DFT (PBEsol) run on diamond-cubic Ge in Fd-3m, biaxially strained by +1.5% in the (001) plane finished: shear modulus (Hill average) = 46.44 GPa, Young's modulus (Hill average) = 111.6 GPa, energy relative to the unstrained cell = 3.667 meV/atom, mean in-plane stress, positive in tension = 1.752 GPa, Poisson's ratio (Hill average) = 0.202, longitudinal speed of sound in a polycrystal = 4.891 km/s [observed: unstrained Ge (Fd-3m): shear modulus 53 GPa, Poisson's ratio 0.207 (isotropic average of measured elastic constants), longitudinal speed of sound 5.18 km/s (293 K); unstrained Ge (cubic, Fd-3m): Young's modulus 130.3 GPa (298 K)]
PET-OMat-S (machine-learned potential) run on NaKTe in P4/nmm finished: shear modulus (Hill average) = 9.29 GPa, Young's modulus (Hill average) = 23.42 GPa, elastic constant C11 = 31.19 GPa, elastic constant C12 = 4.99 GPa, elastic constant C13 = 11.83 GPa, elastic constant C33 = 27.10 GPa
LAK run on TaKO3 in Pm-3m finished: shear modulus (Hill average) = 132.5 GPa, Young's modulus (Hill average) = 327.6 GPa, Poisson's ratio (Hill average) = 0.236, longitudinal speed of sound in a polycrystal = 7.464 km/s, transverse speed of sound in a polycrystal = 4.388 km/s [observed: shear modulus 124 GPa, Young's modulus 316 GPa, Poisson's ratio 0.27]
PET-OMAD-S (machine-learned potential) run on Pb3ScSe4 in Pm-3m finished: shear modulus (Hill average) = 21.83 GPa, Young's modulus (Hill average) = 58.02 GPa, highest zone-centre vibration of the computed cell = 124.3 cm⁻¹, Poisson's ratio (Hill average) = 0.329, longitudinal speed of sound in a polycrystal = 3.330 km/s, transverse speed of sound in a polycrystal = 1.682 km/s
PET-OMat-S (machine-learned potential) run on WZrC2 in P-6m2 finished: shear modulus (Hill average) = 136.2 GPa, Young's modulus (Hill average) = 349.4 GPa, elastic constant C11 = 475.2 GPa, elastic constant C12 = 160.7 GPa, elastic constant C13 = 168.6 GPa, elastic constant C33 = 457.9 GPa
rev-vdW-DF2 run on Pb2SnS2Se in P-3m1 finished: shear modulus (Hill average) = 29.35 GPa, Young's modulus (Hill average) = 73.81 GPa, elastic constant C11 = 87.61 GPa, elastic constant C12 = 26.10 GPa, elastic constant C13 = 38.35 GPa, elastic constant C33 = 75.12 GPa
PET-OMAD-S (machine-learned potential) run on Ba3SrS4 in Pm-3m finished: shear modulus (Hill average) = 25.74 GPa, Young's modulus (Hill average) = 64.83 GPa, highest zone-centre vibration of the computed cell = 187.1 cm⁻¹, energy of mixing from BaS and SrS in the Fm-3m structure = 23.70 meV/atom, Poisson's ratio (Hill average) = 0.260, longitudinal speed of sound in a polycrystal = 4.323 km/s
DFT (PBEsol) run on ZnSiN2 in R-3m, biaxially strained by -2% in the (11-20) plane finished: shear modulus (Hill average) = 150.8 GPa, Young's modulus (Hill average) = 385.4 GPa, energy relative to the unstrained cell = 13.73 meV/atom, mean in-plane stress, positive in tension = -12.54 GPa, Poisson's ratio (Hill average) = 0.278
SevenNet-0+D3(BJ) (machine-learned potential) run on CdCSe3 in R-3c finished: shear modulus (Hill average) = 8.95 GPa, Young's modulus (Hill average) = 25.23 GPa, elastic constant C11 = 62.95 GPa, elastic constant C12 = 46.87 GPa, elastic constant C13 = 40.54 GPa, elastic constant C33 = 47.72 GPa
PET-OMat-S (machine-learned potential) run on In2PSb in R-3m finished: shear modulus (Hill average) = 18.59 GPa, Young's modulus (Hill average) = 49.62 GPa, elastic constant C11 = 81.94 GPa, elastic constant C12 = 37.58 GPa, elastic constant C13 = 36.62 GPa, elastic constant C33 = 66.85 GPa
DFT (PBE) run on antifluorite Li2S finished: shear modulus (Hill average) = 32.90 GPa, Young's modulus (Hill average) = 77.82 GPa, elastic constant C11 = 84.14 GPa, elastic constant C12 = 19.23 GPa, elastic constant C44 = 33.20 GPa
PBE+D3(BJ) run on brucite MgH2O2 finished: shear modulus (Hill average) = 43.34 GPa, Young's modulus (Hill average) = 103.8 GPa, elastic constant C11 = 166.0 GPa, elastic constant C12 = 46.31 GPa, elastic constant C13 = 14.45 GPa [observed: shear modulus 33.4 GPa (Brillouin elastic constants), C11 156.7 GPa (brucite, trigonal, single crystal, 300 K, Brillouin scattering), C12 44.4 GPa (brucite (CdI2-type, trigonal), single crystal, 300 K, Brillouin spectroscopy), C13 12 GPa (brucite, trigonal, single crystal, 300 K, Brillouin scattering)]
PET-OMAD-S (machine-learned potential) run on MgHg2Te3 in I-4m2 finished: shear modulus (Hill average) = 8.14 GPa, Young's modulus (Hill average) = 22.73 GPa, elastic constant C11 = 53.07 GPa, elastic constant C12 = 23.41 GPa, elastic constant C13 = 33.40 GPa, elastic constant C33 = 41.54 GPa
PET-OMAD-S (machine-learned potential) run on BeLiP in P4/nmm finished: shear modulus (Hill average) = 45.64 GPa, Young's modulus (Hill average) = 108.7 GPa, elastic constant C11 = 158.6 GPa, elastic constant C12 = 12.47 GPa, elastic constant C13 = 17.53 GPa, elastic constant C33 = 119.3 GPa
DFT (PBEsol) run on powellite (MoCaO4) finished: shear modulus (Hill average) = 36.53 GPa, Young's modulus (Hill average) = 95.44 GPa, elastic constant C11 = 144.5 GPa, elastic constant C12 = 65.41 GPa, elastic constant C13 = 49.21 GPa, elastic constant C33 = 126.8 GPa [observed: shear modulus 39.9 GPa (powellite, single crystal, 298 K, isotropic average), Young's modulus 103 GPa, C11 144.7 GPa (tetragonal, single crystal, 298 K), C12 64.8 GPa (single crystal, 293 K), C13 46.6 GPa (tetragonal, single crystal, 298 K), C33 126 GPa (single crystal, 293 K)]
DFT (PBEsol) run on ZnMgSe2 in R-3m finished: shear modulus (Hill average) = 35.13 GPa, Young's modulus (Hill average) = 90.80 GPa, elastic constant C11 = 123.9 GPa, elastic constant C12 = 51.83 GPa, elastic constant C13 = 42.90 GPa
DFT (PBEsol) run on YLiS2 in R-3m finished: shear modulus (Hill average) = 32.84 GPa, Young's modulus (Hill average) = 81.54 GPa, elastic constant C11 = 120.1 GPa, elastic constant C12 = 33.02 GPa, elastic constant C13 = 25.38 GPa
PET-OMAD-S (machine-learned potential) run on YPtSb in F-43m finished: shear modulus (Hill average) = 52.41 GPa, Young's modulus (Hill average) = 134.7 GPa, elastic constant C11 = 170.0 GPa, elastic constant C12 = 71.86 GPa, elastic constant C44 = 54.75 GPa, Poisson's ratio (Hill average) = 0.285
DFT-LDA run on InNaO2 in R-3m finished: shear modulus (Hill average) = 64.08 GPa, Young's modulus (Hill average) = 160.9 GPa, elastic constant C11 = 243.3 GPa, elastic constant C12 = 83.15 GPa, elastic constant C13 = 53.16 GPa
PET-OMAD-S (machine-learned potential) run on PbMg4Si in P4/mmm finished: shear modulus (Hill average) = 30.60 GPa, Young's modulus (Hill average) = 74.83 GPa, highest zone-centre vibration of the computed cell = 294.9 cm⁻¹, energy of mixing from Mg2Pb and Mg2Si in the Fm-3m structure = 20.16 meV/atom, Poisson's ratio (Hill average) = 0.223, longitudinal speed of sound in a polycrystal = 4.695 km/s
DFT (PBEsol) run on ZnBeS2 in P3m1, biaxially strained by -3% in the (0001) plane finished: shear modulus (Hill average) = 46.87 GPa, Young's modulus (Hill average) = 121.8 GPa, elastic constant C11 = 164.6 GPa, elastic constant C12 = 72.23 GPa, elastic constant C13 = 55.35 GPa
PET-OMat-S (machine-learned potential) run on Ca3GeAs in Pm-3m finished: shear modulus (Hill average) = 20.00 GPa, Young's modulus (Hill average) = 49.84 GPa, elastic constant C11 = 80.56 GPa, elastic constant C12 = 8.75 GPa, elastic constant C44 = 13.23 GPa, Poisson's ratio (Hill average) = 0.246
DFT (PBEsol) run on SnSi3 in R3m finished: shear modulus (Hill average) = 44.34 GPa, Young's modulus (Hill average) = 110.8 GPa, elastic constant C11 = 134.9 GPa, elastic constant C12 = 45.31 GPa, elastic constant C13 = 36.96 GPa, elastic constant C33 = 155.4 GPa
PET-OMAD-S (machine-learned potential) run on Al2YSi2 in P-3m1 finished: shear modulus (Hill average) = 37.53 GPa, Young's modulus (Hill average) = 97.44 GPa, elastic constant C11 = 123.3 GPa, elastic constant C12 = 58.10 GPa, elastic constant C13 = 60.01 GPa, elastic constant C33 = 121.7 GPa